{"compound": "Br5Cs3Zn", "space_group": "I4/mcm", "system": "(100) surface", "method": "r2SCAN+rVV10", "VBM depth below vacuum [eV]": 5.8}
{"compound": "Al8Fe4Np", "space_group": "I4/mmm", "method": "r²SCAN", "formation energy from the elements [eV/atom]": -0.3}
{"compound": "Ge3Ta4V", "space_group": "I4/mcm", "system": "(411) surface", "method": "r²SCAN", "workfunction [eV]": 4.1}
{"compound": "MgMoO4", "space_group": "P-1", "method": "r²SCAN", "net spin moment [Bohr magnetons per atom]": 0.0}
{"compound": "HfNZr3", "space_group": "Pmn2_1", "system": "native N interstitial", "method": "r²SCAN", "E_bind (single N interstitial) [eV]": 4.01, "change in cell volume induced by one extra nitrogen atom [Å³]": 0.4, "change in total magnetic moment of the cell on adding one N atom [μ_B]": 0.00}
{"compound": "N4YZr4", "space_group": "C2/m", "method": "r2SCAN+rVV10", "cell volume per atom [A^3/atom]": 14}
{"compound": "AlC3Zr4", "space_group": "P6_3/mmc", "system": "isolated Se solute atom", "method": "r²SCAN", "ΔH_sol(Se on C site) [eV]": -0.67, "ΔH_sol(Se on C site) at saturation [eV]": 2.19, "ΔV per Se-for-C substitution [Å³]": 11.9}
{"compound": "OsPa", "space_group": "Pm-3m", "method": "r²SCAN", "net spin moment [Bohr magnetons per atom]": 0.0}
{"compound": "Au12Bi16La11Sc", "space_group": "P-4", "method": "GGA-PBEsol", "bulk modulus B [GPa]": 75}
{"compound": "C3S2", "space_group": "Cmce", "method": "G0W0@r2SCAN", "calculated min. direct gap (G0W0, incl. SOC) [eV]": 3.63, "calculated E_g,dir − E_g (G0W0+SOC) [eV]": 0.07}
{"compound": "BiCsHgSe3", "space_group": "Cmcm", "system": "N interstitial defect", "method": "r2SCAN+rVV10, against HSE06's band edges", "E_C − E_D [eV]": 0.99, "acceptor CTL w.r.t. VBM [eV]": 0.86, "depth of the deepest CTL from the closest band edge [eV]": 0.84}
{"compound": "GeMg2N4Sn", "space_group": "Pmn2_1", "method": "r²SCAN", "conduction-band effective mass [m₀]": 0.21}
{"compound": "C2HfNb2", "space_group": "R3m", "method": "r²SCAN", "formation energy from the elements [eV/atom]": -0.7}
{"compound": "AgCuIn2S4", "space_group": "I-4", "method": "r²SCAN", "high-frequency dielectric constant ε_∞ (r2SCAN)": 8.07}
{"compound": "Eu", "space_group": "Cmme", "method": "r²SCAN", "cell volume per atom [A^3/atom]": 43, "experiment": "Eu (Im-3m): volume 48.86 Å³/atom (diffraction)"}
{"compound": "O4PrTa", "space_group": "P2_1/c", "method": "HSE", "remark": "4f levels left out", "calculated bandgap energy [eV]": 5.2}
{"compound": "Bi2Ge2Se5", "space_group": "P-3m1", "method": "the study of doping limits (r2SCAN+rVV10, against HSE06's band edges)", "n-type Fermi-level limit below E_C [eV]": 0.48, "E_pin(p-type) − E_VBM [eV]": 0.39}
{"compound": "Li2O7SrTa2", "space_group": "I4/mmm", "system": "neutral O-site vacancy, O-rich growth conditions", "method": "r²SCAN", "ΔE_f [eV]": 5.2}
{"compound": "Fe5Ga", "space_group": "Cmmm", "system": "N interstitial defect", "method": "r²SCAN", "E_bind (single N interstitial) [eV]": -0.10, "change in cell volume induced by one extra nitrogen atom [Å³]": 6.5, "change in total magnetic moment of the cell on adding one N atom [μ_B]": -1.22}
{"compound": "Li2N2Zr", "space_group": "P-3m1", "system": "(0001) surface", "method": "DFT-LDA", "surface formation energy [J/m²]": 0.6}
{"compound": "half-Heusler LuNiSb", "space_group": "F-43m", "method": "r²SCAN", "formation energy from the elements [eV/atom]": -1.0}
{"compound": "Mg3Pt5", "space_group": "Cmmm", "system": "(111) surface", "method": "r²SCAN", "workfunction [eV]": 4.2}
{"compound": "CCd8Cu16S8Se24Si7", "space_group": "Cm", "method": "r2SCANh", "calculated E_g^SOC [eV]": 1.43, "mass density [g/cm^3]": 5.24, "decomposition energy ΔE_d (compound minus competing phases) [meV/atom]": 48}
{"compound": "Zn3Se2S", "space_group": "Cc", "method": "HSE", "calculated smallest direct band-gap energy E_g,dir [eV]": 2.74}